r²SCAN+rVV10 gives BaSrAg2As2 in P-3m1 (remark: without LO-TO splitting) a maximum zone-center phonon frequency (no LO-TO splitting) of 173 cm^-1.

r²SCAN+rVV10 gives Ba6Bi2SbP in P21/c (remark: has imaginary modes; without LO-TO splitting) a maximum zone-center phonon frequency (no LO-TO splitting) of 219 cm^-1.

r²SCAN+rVV10 gives Cr₄GeTe₈ in #216 (remark: without LO-TO splitting) a maximum zone-center phonon frequency (no LO-TO splitting) of 247 cm^-1.

r²SCAN gives Mo₂CaSrO₈ in #119 (remark: without LO-TO splitting) a maximum zone-center phonon frequency (no LO-TO splitting) of 951 cm^-1. Measurements on Mo2CaSrO8 (alloy, I41/a) find a highest zone-centre phonon of 880 cm⁻¹ (Raman).

r²SCAN predicts that Ca3Zr2SnN6 in C2/m (remark: without LO-TO splitting) has a maximum zone-center phonon frequency (no LO-TO splitting) of 613 cm^-1.

r²SCAN predicts that NpTl₂O₄ in #139 (remark: has imaginary modes; without LO-TO splitting) has a maximum zone-center phonon frequency (no LO-TO splitting) of 663 cm^-1.

r²SCAN gives AuGeS in #31 (remark: without LO-TO splitting) a maximum zone-center phonon frequency (no LO-TO splitting) of 305 cm^-1.

r²SCAN predicts that Y₃O₄Br in #63 (remark: without LO-TO splitting) has a maximum zone-center phonon frequency (no LO-TO splitting) of 593 cm^-1.

r²SCAN+rVV10 predicts that Al₂Ba₃P₄ in #15 (remark: without LO-TO splitting) has a maximum zone-center phonon frequency (no LO-TO splitting) of 397 cm^-1.

r²SCAN+rVV10 predicts that GaYBaS₄ in #11 (remark: has imaginary modes; without LO-TO splitting) has a maximum zone-center phonon frequency (no LO-TO splitting) of 404 cm^-1.

r²SCAN predicts that Mg2ZnCrN4 in I-42m (remark: without LO-TO splitting) has a maximum zone-center phonon frequency (no LO-TO splitting) of 860 cm^-1.

r²SCAN+rVV10 predicts that C₄H₆CuO₆ in #14 (remark: without LO-TO splitting) has a maximum zone-center phonon frequency (no LO-TO splitting) of 3079 cm^-1.